RuCo₃Si₈ [Cmmm, No. 65], at 12 GPa; GFN1-xTB (tight binding); volume: 13.5 Å³ per atom
C₂₄H₂₂N₂O₄ [P1̄, No. 2]; PET-OMat-S+D3(BJ) (machine-learned potential); volume: 8.9 Å³ per atom; vs experiment: volume 9.49 Å³/atom (293 K, diffraction)
Mo₄IrRhCo₂ [P4/mmm, No. 123]; PET-OMat-S (machine-learned potential); volume: 13.9 Å³ per atom
C₁₆H₄Cl₄N₄ [P1̄, No. 2]; r2SCAN+D3(BJ); volume: 12.5 Å³ per atom; vs experiment: volume 12.89 Å³/atom (296 K, diffraction)
MgSiO₃ ilmenite; HSE06 hybrid DFT; volume: 8.7 Å³ per atom; vs experiment: volume 8.75 Å³/atom (diffraction)
In4Al2Sb3As3 [P-4m2], -2.4% biaxial strain in the (001) plane; r2SCAN meta-GGA; volume: 29.0 Å³ per atom
Cd₄MgHgSe₄Te₂ [Pmm2, No. 25]; r2SCAN+rVV10; volume: 30.1 Å³ per atom
WFe₂Ni [P4/mmm, No. 123], -1.6% biaxial strain in the (001) plane; r2SCAN meta-GGA; volume: 11.7 Å³ per atom
Y2Pt [Pnma]; GGA-PBEsol; volume: 24.2 Å³ per atom
ScCsSe2 [R-3m]; SCAN+rVV10; volume: 28.9 Å³ per atom
Ir₂Ni [P3̄m1, No. 164], -1.5% biaxial strain in the (11-20) plane; N12; volume: 12.8 Å³ per atom
V₂AlO₆ [C2/m, No. 12]; SevenNet-l3i5 (machine-learned potential) (remark: doubtful: it relaxed to a cell whose proportions differ from the given one's by over 8%); volume: 13.6 Å³ per atom
zincblende InSb [F4̄3m, No. 216]; SCAN; volume: 34.5 Å³ per atom; vs experiment: volume 33.85 Å³/atom (diffraction)
K₂Li₄SbAs [Pmm2, No. 25], +1.5% biaxial strain in the (001) plane; HSE06 hybrid DFT; volume: 25.9 Å³ per atom
SnMg₂F₆ [P6̄2m, No. 189], -1% uniaxial strain along [0001]; PET-OMat-S (machine-learned potential); volume: 14.1 Å³ per atom
FeCo₄Ni₈ [C2/m, No. 12], at 2 GPa; GGA-PBEsol; volume: 10.4 Å³ per atom